Calculated properties

an optimally tuned hybrid (PBE-based, with a spin-orbit correction) predicts that Rb2AgNbS4 (Fddd) has a calculated difference between the minimum direct gap and the fundamental gap with the optimally tuned hybrid functional of 0.03 eV.

r2SCAN predicts that a neutral Zn vacancy defect in Zn₃MoN₄ (Pmn2₁, orthorhombic) (Zn-rich) has an E_f of 4.79 eV.

r2SCAN predicts that La₁₆CuSi₁₁ (2 1 1) (P4̄, tetragonal) has a specific surface energy of 0.95 J/m^2.

r2SCAN+rVV10 gives Nd₂Bi (I4/mmm, tetragonal) an atomic volume of 31.8 Å³ per atom.

r2SCAN gives CsCl-type ScCd a shear elastic modulus of 37 GPa and an elastic modulus of 96 GPa.

r2SCAN predicts that the (10-11) surface of Sr3Al2O6 (R-3) has a specific surface energy of 1.09 J/m^2.

rev-vdW-DF2 predicts that As2Se3 (R-3m) has a mass density of 5.54 g cm⁻³ and a signed distance to the hull of all other phases (positive above) of -31 meV/atom. When As2Se3 (amorphous) is measured, the density is 4.58 g/cm³ (298 K).

NEVPT2 gives AgMg₂InTe₄ (I4̄2m, tetragonal) an E(⁴T_1(F)) of Co²⁺ of 0.675 eV and a Co²⁺ ⁴A_2 → ⁴T_1(P) transition energy of 2.26 eV.

r2SCAN gives Sc₅Au₄Tl (P4/mmm, tetragonal) (remark: +0.92 eV and +0.95 eV on other faces) an atomic hydrogen adsorption energy minus CO adsorption energy from the r²SCAN meta-GGA of 2.98 eV.

r2SCAN+rVV10 predicts that KSbO3 (R-3) has an atomic volume of 15.2 Å³ per atom. When KSbO3 (R-3) is measured, the volume is 15.11 Å³/atom (diffraction).

HSE06 gives Na2GeTeO6 (P-31c) a calculated energy gap of 4.86 eV.

r2SCAN gives half-Heusler ThNiSn (1 0 0) (no spin) (remark: may be polar) a specific surface energy of 1.32 J/m^2.

r2SCAN gives fcc nickel (1 1 1) a specific surface energy of 2.13 J/m^2. In the lab, Ni (Fm-3m) shows a mean surface energy of 2.28 J/m² (crystal-vapor).

r2SCAN predicts that a neutral Zn vacancy defect in ZnNi₂S₄ (Fd3̄m, cubic) (Zn-rich) has an E_f of 2.32 eV.

r2SCAN gives ordered Mg₁.₅Cd₀.₅Au₃ (P2₁/m, monoclinic) an atomic volume of 17.7 Å³ per atom.

PBEsol gives C54-titanium disilicide a shear elastic modulus of 120 GPa and an elastic modulus of 286 GPa. Measurements on it find a shear modulus of 115 GPa and a Young's modulus of 255.6 GPa (ceramic, 293 K, hot pressed, grain size 20-30 um).